{"compound": "B35 CoSn", "method": "r²SCAN", "volume per atom [A^3/atom]": 17}
{"compound": "Ta2O5", "space_group": "Cmcm", "method": "r²SCAN", "volume per atom [A^3/atom]": 14, "lab value": "Ta2O5 (Pmmm): volume = 12.73 Å³/atom (diffraction)"}
{"compound": "zinc fluorogermanate", "space_group": "R-3, No. 148", "method": "r²SCAN", "volume per atom [A^3/atom]": 12}
{"compound": "Al2CS", "space_group": "P-4m2, No. 115", "method": "r²SCAN", "volume per atom [A^3/atom]": 15}
{"compound": "olivine-type Mg2SnSe4", "method": "r2SCAN+rVV10", "volume per atom [A^3/atom]": 25}
{"compound": "tetragonal MnCuAs", "space_group": "P4/nmm", "method": "r²SCAN", "volume per atom [A^3/atom]": 15}
{"compound": "Sc6SbS4", "space_group": "Cmcm, No. 63", "method": "r²SCAN", "volume per atom [A^3/atom]": 19}
{"compound": "Ca2Fe9O13", "space_group": "C2/m", "method": "r2SCAN+U", "volume per atom [A^3/atom]": 11}
{"compound": "iron monogermanide", "space_group": "C2/m, No. 12", "method": "r²SCAN", "volume per atom [A^3/atom]": 14, "lab value": "FeGe (P213): volume = 12.89 Å³/atom (diffraction)"}
{"compound": "TiVO4", "space_group": "Cm", "method": "r2SCAN+U", "volume per atom [A^3/atom]": 11}
{"compound": "MnGa2TeSe3", "space_group": "P1", "method": "r2SCAN+rVV10", "volume per atom [A^3/atom]": 26}
{"compound": "PrBi2O4Cl", "space_group": "P4/mmm, No. 123", "method": "r²SCAN", "volume per atom [A^3/atom]": 18, "lab value": "volume = 17.28 Å³/atom (diffraction)"}
{"compound": "Rb2Pd3S4", "space_group": "Fmmm", "method": "r²SCAN", "volume per atom [A^3/atom]": 25}
{"compound": "calcium dioxide", "space_group": "C2/c, No. 15", "method": "r²SCAN", "volume per atom [A^3/atom]": 12}
{"compound": "Sr2MnSn2O8", "space_group": "C2/m", "method": "r2SCAN+U", "volume per atom [A^3/atom]": 14}
{"compound": "Pb4IF7", "space_group": "Cmcm, No. 63", "method": "r²SCAN", "volume per atom [A^3/atom]": 19}
{"compound": "ordered Sr0.5Ca0.5SnO3", "space_group": "Pmn21, No. 31", "method": "r²SCAN", "volume per atom [A^3/atom]": 13}
{"compound": "RbInTe2", "space_group": "I4/mcm, No. 140", "method": "r2SCAN+rVV10", "volume per atom [A^3/atom]": 36}
{"compound": "In3VO7", "space_group": "Cmcm", "method": "r²SCAN", "volume per atom [A^3/atom]": 12}
{"compound": "hilgardite-type Sr2B5O9Cl", "method": "r²SCAN", "volume per atom [A^3/atom]": 12, "lab value": "volume = 12.31 Å³/atom (diffraction)"}
{"compound": "FeAlO3", "space_group": "Pna21, No. 33", "method": "r2SCAN+U", "volume per atom [A^3/atom]": 10, "lab value": "volume = 9.82 Å³/atom (30 K, diffraction)"}
{"compound": "Na5Zr2F13", "space_group": "C2/m, No. 12", "method": "r²SCAN", "volume per atom [A^3/atom]": 13, "lab value": "volume = 13.34 Å³/atom (diffraction)"}
{"compound": "CuFe2InSe4", "space_group": "I-42m", "method": "r²SCAN", "volume per atom [A^3/atom]": 23}
{"compound": "Ba3Gd4O9", "space_group": "R3, No. 146", "method": "r²SCAN", "volume per atom [A^3/atom]": 18}
{"compound": "GaCr3VTe8", "space_group": "R3m, No. 160", "method": "r2SCAN+rVV10", "volume per atom [A^3/atom]": 27}
{"compound": "ZnMoO2", "space_group": "R-3m", "method": "r2SCAN+U", "volume per atom [A^3/atom]": 13}
{"compound": "tellurium(IV) oxide", "space_group": "C2/c, No. 15", "method": "r2SCAN+rVV10", "volume per atom [A^3/atom]": 15, "lab value": "TeO2 (P41212): volume = 14.66 Å³/atom (diffraction)"}
{"compound": "rock-salt YbSe", "space_group": "Fm-3m", "method": "r2SCAN+rVV10", "volume per atom [A^3/atom]": 24, "lab value": "volume = 26.09 Å³/atom (diffraction)"}
{"compound": "MgZrN2", "space_group": "R-3m", "method": "r²SCAN", "volume per atom [A^3/atom]": 11}
{"compound": "gallium(III) selenate", "space_group": "R-3, No. 148", "method": "r²SCAN", "volume per atom [A^3/atom]": 14}
{"compound": "Ba2Mn2O5", "space_group": "Pbam", "method": "r2SCAN+U", "volume per atom [A^3/atom]": 14}
{"compound": "La2ScSbO7", "space_group": "Imma, No. 74", "method": "r²SCAN", "volume per atom [A^3/atom]": 14}